Q: What does r2SCAN+rVV10 give for the potassium tin phosphide K2SnP2 (Ibam, No. 72)?
A: The theoretical band gap is 1.61 eV.

Q: What does r2SCAN+rVV10 give for the lanthanum nickel iodide La2Ni2I (P-6m2, No. 187)?
A: The theoretical band gap is 0.00 eV.

Q: What does r2SCAN+U+rVV10 give for the rubidium cadmium chromium chloride Rb2CdCrCl6 (I4/mmm, No. 139)?
A: The theoretical band gap is 0.58 eV.

Q: What does hybrid DFT (HSE06) give for CaGaSnH (P3m1)?
A: The theoretical band gap is 0.69 eV.

Q: What does hybrid DFT (HSE06) give for ordered Sr0.5Ca1.5LaSbO6 (P1, No. 1)?
A: The theoretical band gap is 5.72 eV.

Q: What does hybrid DFT (HSE06) give for Na2Mg3SnAs4 (Cm)?
A: The theoretical band gap is 0.28 eV.

Task: estimate the hybrid DFT (HSE06) result for C3H8ClNO4 (P21/c, No. 14).
Answer: theoretical band gap 8.17 eV

Q: What does hybrid DFT (HSE06) give for ThPS (P4/nmm, No. 129)?
A: The theoretical band gap is 0.00 eV.
In the lab, it shows a band gap of 0 eV (metallic, no gap).

Task: estimate the hybrid DFT (HSE06) result for C7H5NOS (P-1, No. 2).
Answer: theoretical band gap 3.66 eV

Q: What does hybrid DFT (HSE06) give for the calcium rhodium nitride Ca2RhN2 (I4/mmm, No. 139)?
A: The theoretical band gap is 0.00 eV.

Q: What does hybrid DFT (HSE06) give for the gallium aluminum vanadium oxide Ga2AlVO6 (C2/c, No. 15)?
A: The theoretical band gap is 3.35 eV.

Q: What does hybrid DFT (HSE06) give for the cesium uranium selenide Cs2USe3 (Cmcm, No. 63)?
A: The theoretical band gap is 2.46 eV.

Task: estimate the hybrid DFT (HSE06) result for Rb2SiP4O13 (P-1, No. 2).
Answer: theoretical band gap 7.32 eV

Q: What does r2SCAN+U+rVV10 give for the manganese gallium chloride MnGa2Cl8 (C2/m, No. 12)?
A: The theoretical band gap is 4.06 eV.

Q: What does hybrid DFT (HSE06) give for intermetallic Sr3InSn3 (C2/m, No. 12)?
A: The theoretical band gap is 0.00 eV.

Task: estimate the hybrid DFT (HSE06) result for Mn5O8 (C2/m).
Answer: theoretical band gap 2.45 eV

Task: estimate the hybrid DFT (HSE06) result for Pb2HgS2I2 (C2/m).
Answer: theoretical band gap 2.85 eV

Q: What does hybrid DFT (HSE06) give for the platinum tin germanide Pt2SnGe2 (C2/m, No. 12)?
A: The theoretical band gap is 0.00 eV.

Q: What does hybrid DFT (HSE06) give for LaPt2InSi (P4/nmm)?
A: The theoretical band gap is 0.00 eV.

Q: What does DFT (r2SCAN) give for Li2BaSi (Pmmn)?
A: The theoretical band gap is 0.00 eV.

Task: estimate the DFT (r2SCAN) result for the titanium antimonide Ti3Sb (Pm-3m, No. 221).
Answer: theoretical band gap 0.00 eV
Experimentally, Ti3Sb (Pm-3n) has a band gap of 0 eV (a metal, no gap).

Task: estimate the hybrid DFT (HSE06) result for the copper zinc iridium oxide CuZnIrO4 (Imma, No. 74).
Answer: theoretical band gap 1.33 eV

Task: estimate the hybrid DFT (HSE06) result for the zirconium rhodium antimonide ZrRhSb (F-43m, No. 216).
Answer: theoretical band gap 1.54 eV

Q: What does hybrid DFT (HSE06) give for ordered SnTe0.5Se1.5 (Pmn21, No. 31)?
A: The theoretical band gap is 0.29 eV.